Computed values

Compound  Space group  Case  Functional  Average volume per atom [Å^3/atom]  expt.
HfZrNb2O8  Pmm2  (001) in-plane biaxial strain of +2.25%  MACE-MPA-0 (machine-learned potential)  11.6  -
NiCuIn  P3m1  -  MACE-MPA-0 (machine-learned potential)  14.6  -
Sc2Ge2S5  P-3m1  -  DFT (LDA)  19.4  -
TaPtSi2  Pmn2_1  -  rVV10  15.2  -
PtNiSi2  Pmn2_1  [010] axis strained uniaxially by +1.5%  DFT-PBEsol  13.5  -
CdZrN2  R-3m  -  DFT-PBE  13.1  -
Pt3Al  Pm-3m  (001) in-plane biaxial strain of -0.8%  DFT (r2SCAN)  14.6  -
TaNbC2  R-3m  -  DFT-PBE  11.1  -
parkerite-type Pd3Bi2Se2  -  (100) in-plane biaxial strain of +1%  DFT (LDA)  21.2  -
BaGdGe  Pnma  -  PBE+U  32.4  -
Cd2Cl3Br  P-6m2  -  DFT-PBEsol  30.1  -
Co4Ni3Cu  Pmmm  [010] axis strained uniaxially by +3%  PET-OMat-S (machine-learned potential)  11.1  -
TiNb2TaC4  P2/m  (010) in-plane biaxial strain of -0.8%  PET-MAD-S 1.6 (machine-learned potential)  10.8  -
HgZnS2  Cm  +1.5% biaxial strain in the (010) plane  SevenNet-l3i5 (machine-learned potential)  23.8  -
InAl2N3  P3m1  [11-20] axis strained uniaxially by +2%  DFT-PBE  12.5  -
6H-CdI2  P-3m1  (0001) in-plane biaxial strain of -1.5%  PET-OMAD-S+D3(BJ) (machine-learned potential)  31.8  unstrained CdI2 (P3m1): volume = 35.47 Å³/atom (diffraction)